DFT results

Crystal & Symmetry & Case & experiment & Theory & Result \\
\hline
CdZn3Se4 & P-4m2 & +1.5% biaxial strain in the (110) plane & CdZn3Se4 (alloy, F-43m): band gap 2.46 eV (film, 15 K, photoluminescence) & HSE & calculated smallest direct gap 1.888 eV; energy relative to the unstrained cell 2.343 meV/atom; mean in-plane stress, positive in tension 1.008 GPa \\
LaIBr2 & Cmc21 & +1% uniaxial strain along [100] & - & PBEsol+D3(BJ) & calculated smallest direct gap 2.646 eV \\